* CsIF2 in R-3m, No. 166: DFT-HSE06 calculated smallest direct gap 3.941 eV
* ScNbO4 in Cmmm, No. 65, -0.8% uniaxial deformation along [100]: DFT-HSE06 calculated smallest direct gap 3.787 eV, hole mass (harmonic mean over directions) 1.887 m_e [experimental value: unstrained ScNbO4 (monoclinic wolframite-type, P2/c): band gap = 4.8 eV (powder, UV-vis diffuse reflectance)]
* YTaN2O in P4mm, No. 99, at a pressure of 2.5 GPa: DFT-HSE06 calculated smallest direct gap 2.281 eV, hole mass (harmonic mean over directions) 0.469 m_e [experimental value: YTaN2O (alloy, Pnma) at ambient pressure: band gap = 2.1 eV (diffuse reflectance)]
* 3C-SiC in F-43m, +2% biaxial strain in the (111) plane, other dimensions held: AM05 calculated smallest direct gap 4.286 eV [experimental value: unstrained SiC (cubic, F-43m): smallest direct gap = 6.0 eV (300 K)]